Calculated properties

the study of doping limits (r²SCAN, against HSE06's band edges) predicts that SrCaPb [Pnma] has an n-type doping limit below the conduction band minimum of -0.62 eV and a p-type pinning level E_pin − E_VBM of -0.73 eV. r²SCAN+rVV10 predicts that sodium tungstate (Na2WO4) [#227] has a calculated density of 5.29 g/cm3, a formation energy ΔEcp relative to the most competing phases of -73 meV atom⁻¹ and an atomization energy per atom of 5.51 eV/atom. PBEsol gives LaScGe [#139] a total magnetic moment per atom of 0.0 μB/atom. r²SCAN+rVV10 predicts that InSb2Se [P4/mmm] has a total magnetic moment per atom of 0.0 μB/atom. r2SCAN predicts that ErCu6Al6 [#71] (remark: 4f moments left out) has a total magnetic moment per atom of 0.0 μB/atom. r²SCAN+rVV10 predicts that DyScSb [#129] (remark: 4f moments left out; the magnetic order is undecided) has a maximum on-site magnetic moment of 0.28 Bohr magnetons, a μ0M of 0.05 T, an absolute DOS spin polarization at EF of 25 % and a ferromagnetic stabilization energy relative to the lowest competing magnetic order of 1 meV per magnetic atom. r²SCAN+rVV10 predicts that MgZn2Sb2 [#164] (NM calculation) has an average volume per atom of 23 A^3/atom. r2SCAN gives a Ba8Pt7HfTe8O48(11-20) slab [#149] a γ_surf of 1.8 J m-2. r2SCAN gives ScMgAl2 [#123] a formation energy of -0.4 eV/atom. r²SCAN+rVV10 gives Ni5SbTe2 [#139] a calculated density of 8.24 g/cm3, a formation energy ΔEcp relative to the most competing phases of -14 meV atom⁻¹, an atomization energy per atom of 4.24 eV/atom and a total density of states (TDOS) at EF of 0.63 per eV per atom. r2SCAN predicts that Li3Zn2SbO6 [C2/m] has an average volume per atom of 10 A^3/atom. r2SCAN predicts that Mg7ReO6(O2)5 [#1] has a calculated density of 4.27 g/cm3, a formation energy ΔEcp relative to the most competing phases of 326 meV atom⁻¹ and an atomization energy per atom of 4.47 eV/atom. r2SCAN gives Zr3Co8Cu [#160] a maximum on-site magnetic moment of 1.70 Bohr magnetons, a μ0M of 0.70 T, an absolute DOS spin polarization at EF of 49 % and a ferromagnetic stabilization energy relative to the lowest competing magnetic order of 13 meV per magnetic atom. r²SCAN+rVV10 predicts that hcp Cd [P63/mmc] has a calculated density of 8.72 g/cm3, an atomization energy per atom of 1.33 eV/atom and a total density of states (TDOS) at EF of 0.224 per eV per atom. Measurements on it find a density of 8.64 g/cm³ (hcp, 293 K) and a cohesive energy of 1.17 eV per atom (hcp). r²SCAN+rVV10 predicts that a ThMo2Ge2C(0 0 1) slab [#127] has a WF of 3.1 eV. r²SCAN, with faces that a learned potential relaxed and DFT didn't predicts that MnNi7As2 [I4/mmm] has an energy of formation of a 5 nm nanocrystal based on surface slabs optimised with an ML potential instead of DFT of -0.016 eV/atom. r2SCAN gives Ba2PdGe3 [Fmmm] a calculated density of 6.10 g/cm3, a formation energy ΔEcp relative to the most competing phases of -10 meV atom⁻¹, an atomization energy per atom of 4.04 eV/atom and a total density of states (TDOS) at EF of 0.54 per eV per atom. r²SCANh predicts that Mo11RhSi24 [P1] has a calculated density of 6.40 g/cm3 and a formation energy ΔEcp relative to the most competing phases of 93 meV atom⁻¹. r²SCAN+rVV10 gives Ho4O4S3 [Amm2] a m*_DOS,e of 0.91 m0, a hole DOS mass of 1.19 m0, a smallest splitting between the lowest and next conduction bands near the conduction band minimum of 1.00 eV, a minimum directional electron effective mass of 0.14 m0, a heaviest principal electron mass of 4.79 m0 and an energy separation between the CBM and the opposite-spin conduction band edge of 0.00 eV. r2SCAN predicts that MgNiIn [#70] has a shear modulus of 38 GPa and a Young's modulus of elasticity of 99 GPa. r²SCAN+U predicts that potassium tetraperoxochromate(V) (K3Cr(O2)4) [#121] has an average volume per atom of 14 A^3/atom. Experiment gives it a volume of 14.14 Å³/atom (173 K, diffraction). r²SCAN+rVV10 predicts that Ga(SH)S [Pca21] has a formation energy of -0.6 eV/atom. r2SCAN predicts that Ba5Ru2O10 [#194] has a shear modulus of 37 GPa and a Young's modulus of elasticity of 97 GPa. r2SCAN predicts that a ZrNb3C4(01-18) slab [#166] (slab: large) has a r2SCAN-calculated oxygen adsorption energy ΔE_O of -0.182 eV. r2SCAN gives Rh5Ge3 [#55] a total magnetic moment per atom of 0.0 μB/atom. an optimally tuned hybrid (PBE-based) gives NaSbSe2 [#166] a tuned percentage of short-range HF exchange of 23.0 % and a spatial spread of the Wannier orbital on which the hybrid functional is tuned of 3.76 Å². r2SCAN gives SrSn3O4 [#190] a total magnetic moment per atom of 0.0 μB/atom. r2SCAN predicts that BaTe3 [P-421m] has a formation energy of -1.1 eV/atom. optB86b-vdW gives alpha-GeTe [R3m] a total magnetic moment per atom of 0.0 μB/atom. r2SCAN predicts that LiBa3Zn4ScSi4TeO20 [C2] has a total magnetic moment per atom of 0.0 μB/atom. r2SCAN predicts that P in dilute solid solution in CoNi3Si8 [#221] has a P solution energy E_sol of 0.54 eV, a P dissolution enthalpy under solute-saturated conditions of 0.87 eV and a volume change per P solute atom of 1.7 Å^3. r²SCAN+rVV10 predicts that Tl5Ag3(P2S6)2 [#15] has a shear modulus of 10 GPa and a Young's modulus of elasticity of 26 GPa.